DFT results

PET-MAD-S 1.6 (machine-learned potential) gives As2 Cd1 Ge1 Rb1 in P-1, #2 (-2.4% uniaxial strain along [100]) a volume per atom of 28 Å³/atom. In the lab, unstrained As2 Cd1 Ge1 Rb1 (P-1) shows a volume of 27.30 Å³/atom (173 K, diffraction).
revTPSS predicts that GaInAsSb in R3m has a volume per atom of 29 Å³/atom.
PET-OMat-S (machine-learned potential) gives a sheet of Sb2S3 (-0.5% biaxial strain in its plane) a lowest Γ-point phonon frequency excluding acoustic modes (imaginary reported as negative) of 46.81 cm⁻¹.
PBEsol gives B1 scandium mononitride a polycrystalline shear modulus in the Voigt-Reuss-Hill approximation of 165.6 GPa, a Young's modulus (Voigt–Reuss–Hill average) of 394.7 GPa, an elastic constant C11 of 426.7 GPa, an elastic constant C12 of 106.4 GPa, an elastic constant C44 of 169.4 GPa and an isotropic Poisson ratio (VRH) of 0.191.
PBE+D3(BJ) gives GeC (germanium carbide) in R-3m, #166 (at 1.5 GPa) (remark: doubtful) a lattice parameter c of 19.77 Å.
r2SCAN gives GeCSi2O8 in C2 a ρ of 3.178 g cm⁻³, an avg. NN distance r_NN of 1.533 Å, a unit-cell parameter a of 6.555 Å, a b-axis lattice constant of 6.506 Å, a lattice parameter c of 6.587 Å and a conventional unit cell angle β of 90.50 degrees.
r2SCAN predicts that Cd1 K1 Sb1 in P4/nmm, #129 (-1.5% uniaxial strain along [110]) has a strain energy per atom of 0.876 meV per atom and a uniaxial normal stress (compression negative) of -0.599 GPa.
EAM (force field) gives Al2 Cu1 Ti1 in R3m, #160 a bulk modulus of 83 GPa.